Computed values

When W3Fe2O8 [No. 9] is calculated with r2SCAN+U, the average volume per atom is 11.4 A^3/atom.
We ran r2SCAN+rVV10 on the (100) AuIr9Zr10Ge2Sb8 surface [No. 8] (remark: may be polar) and found that its E_surf is 1.96 J/m^2.
We ran r2SCAN+rVV10 on the (101) germanium ditelluride surface [No. 122] and found that its E_surf is 0.33 J/m^2.
When La2ZnO2 [I4/mmm] is calculated with anisotropic Eliashberg theory in r2SCAN, the anisotropic Eliashberg Tc (r2SCAN, with any spin-orbit correction) is 6.3 K.
We ran PBEsol on ZnGa3Al3 [R3] and found that its incompressibility is 71 GPa.
In experiments on BN (F-43m), the volume is 5.91 Å³/atom (diffraction). When boron nitride [No. 186] is calculated with r²SCAN, the average volume per atom is 11.3 A^3/atom.
When PdS (B34, P42/m) is measured, the density is 6.6 g/cm³. When PdS (P42/m) is measured, the cohesive energy is 3.8 eV per atom. We ran r²SCAN on PdS [P63/mmc] and found that its ρ is 7.08 g/cm³, its decomposition energy ΔEd (compound minus competing phases) is 222 meV atom⁻¹, its atomization energy per atom is 3.77 eV/atom and its D(EF) is 0.44 per eV per atom.
We ran r²SCAN on silver bismuth sulfide [No. 166] and found that its net magnetic moment μ is 0.00 μB/atom.
When In2La5Ba [No. 123] is calculated with PBEsol with the coupling to phonons, the electronic heat capacity coefficient γel is 46.38 mJ/(mol K²).
When Tl2SrTe2 [P4/nmm] is calculated with HSE06, the calculated energy gap is 0.37 eV.
When PtS (P42/mmc) is measured, the density is 10.25 g/cm³. When PtS (tetragonal, B17, P42/mmc) is measured, the band gap is 0.64 eV (polycrystal, thermal gap, p-type). When platinum(II) sulfide [No. 84] is calculated with HSE06, the calculated minimum direct energy gap is 1.39 eV, the ρ is 11.05 g/cm³ and the decomposition energy ΔEd (compound minus competing phases) is 53 meV atom⁻¹.
When Ti4Co3CaO12 [No. 146] is calculated with r2SCAN+U, the modulus of rigidity is 107 GPa and the E is 275 GPa.
We ran r²SCAN on PbGe5O12 [No. 3] and found that its ρ is 7.12 g/cm³, its decomposition energy ΔEd (compound minus competing phases) is 71 meV atom⁻¹ and its atomization energy per atom is 4.74 eV/atom.
We ran r²SCAN on Zr15Mg4O34 [No. 2] and found that its net magnetic moment μ is 0.00 μB/atom.
We ran r²SCAN on Ga4ZnON4 [No. 156] and found that its E_f is -0.83 eV/atom.
We ran the Bethe-Salpeter equation (on r2SCAN's bands) on B4P4H16F4 [No. 8] and found that its Bethe-Salpeter binding energy Eb of the first singlet exciton is 1.664 eV, its energy offset ΔE of the lowest optically bright exciton from the lowest singlet state is 0.000 meV, its offset above S1 of the lowest singlet exciton that is not optically dark is 0.000 meV, its total oscillator strength of the lowest bright exciton is 5.57 per nm³, its oscillator strength of the first bright exciton along its strongest polarization direction is 16.7 per nm³ and its ΔEST is 575.5 meV.
We ran r²SCAN on Mo3W2Mg3N10 [No. 160] and found that its net magnetic moment μ is 0.00 μB/atom.
When BeTeO4 [No. 82] is calculated with HSE06, the E_f is -1.38 eV/atom.
When SnPt3Mg6 [No. 123] is calculated with r²SCAN, the net magnetic moment μ is 0.00 μB/atom.
As measured, PbMoO4 (I41/a) has a thermal conductivity of 1.5 W/(m K) (along c). As measured, PbMoO4 (scheelite, I41/a) has a thermal conductivity of 1.5 W/(m K) (single crystal, 298 K). When lead molybdate [No. 14] (temperature: 300) is calculated with Boltzmann equation in PET-MAD, on a structure that the potential relaxed and DFT didn't, the κC/(κP + κC) at 300 K (phonon BTE, ML potential) is 30.50 %, the relative contribution of four-phonon processes to the scattering of heat-carrying modes at 300 K, from the Boltzmann transport equation with a machine-learned potential is 12.3 %, the cutoff MFP giving half of the total lattice thermal conductivity at 300 K by the BTE with a machine-learned force field is 5.6 nm, the MLIP lattice thermal conductivity in the a direction at 300 K from the phonon BTE is 0.61 W/(m K), the lattice contribution to the thermal conductivity along b at 300 K (Boltzmann transport, ML interatomic potential) is 1.26 W/(m K) and the lattice thermal conductivity along the c axis at 300 K (BTE, MLIP) is 1.07 W/(m K).
We ran r²SCAN on Sn2FeGeS4 [No. 1] and found that its calculated energy gap is 0.98 eV.
When ordered Mg0.25Zn0.75O [No. 156] is calculated with r²SCAN, the incompressibility is 143 GPa.
Experiment gives AlSb (phase not stated) a smallest direct gap of 2.3 eV (298 K, at zone centre). We ran HSE06 on aluminum antimonide [No. 136] and found that its calculated minimum direct energy gap is 1.53 eV.
We ran r²SCAN on chalcopyrite SnBeP2 (temperature: 300) and found that its lattice thermal conductivity along the c axis at 300 K (BTE, r2SCAN) is 33.18 W/(m K) and its relative increase in r²SCAN κ_lat at T = 300 K on removing phonon-isotope scattering is 18.4 %.